We ran HSE06@PBE on Cd$_{5}$SSe$_{5}$Zn [Pm] (+3.6% uniaxial deformation along [010], cell otherwise fixed) and found that its computed smallest direct gap is 1.222 eV. When Br$_{2}$Pb [R-3m] is calculated with r2SCAN+rVV10, the computed smallest direct gap is 2.911 eV. When Br2Pb (Pnma) is measured, the optical gap is 3.97 eV (8 K, polarized reflectance). We ran DFT-r2SCAN on N$_{2}$OZr$_{2}$ [C2/m] and found that its computed smallest direct gap is 2.415 eV. When a sheet of InGaS2 is calculated with LAK, the computed smallest direct gap is 3.039 eV. When SnSi6Ge7 [R3] (+0.8% biaxial strain in the (0001) plane) is calculated with vdW-DF2, the computed smallest direct gap is 0.969 eV. We ran DFT-PBEsol on LaO$_{3}$Y [P3m1] (+2.4% uniaxial deformation along [1-100], cell otherwise fixed) and found that its computed smallest direct gap is 4.234 eV. We ran PBE0 on 4H-Ge [P63/mmc] (-4.5% biaxial strain in the (0001) plane, other dimensions held) and found that its computed smallest direct gap is 1.575 eV. We ran GW (G₀W₀@PBEsol) on Ge$_{2}$Si [C2/m] and found that its computed smallest direct gap is 1.471 eV. We ran DFT (LDA) on ordered In$_{0.25}$Ga$_{0.75}$P [R3m] (+3% isotropic strain within the (0001) plane) and found that its computed smallest direct gap is 0.635 eV. When As$_{2}$Ga$_{3}$Sb [Imm2] (-3% isotropic strain within the (100) plane) is calculated with DFT-PBE (remark: doubtful: the gap is so narrow that the bands may be crossed or inverted), the computed smallest direct gap is 0.108 eV. We ran DFT-PBE on GeSc$_{2}$Se$_{2}$Te$_{2}$ [Pmm2] (+1.5% biaxial strain in (010), no Poisson relaxation) (remark: doubtful: the gap is so narrow that the bands may be crossed or inverted) and found that its computed smallest direct gap is 0.464 eV. When MgZnTe2 [P-4m2] (+0.8% biaxial strain in the (110) plane) is calculated with HSE06@PBE, the computed smallest direct gap is 2.190 eV. We ran DFT-r2SCAN on Al$_{3}$As$_{2}$Sb [Imm2] and found that its computed smallest direct gap is 1.434 eV. When Cd2SeS [Pmn21] is calculated with LDA (VWN), the computed smallest direct gap is 0.387 eV. We ran SCAN on ordered InP$_{0.2}$As$_{0.8}$ [I-4] (uniaxial strain ∥ [100]: -1%) and found that its computed smallest direct gap is 0.263 eV. When Mg5Zn3O8 [R3m] (-2.25% biaxial strain in the (0001) plane) is calculated with r2SCANh+D4, the computed smallest direct gap is 4.150 eV.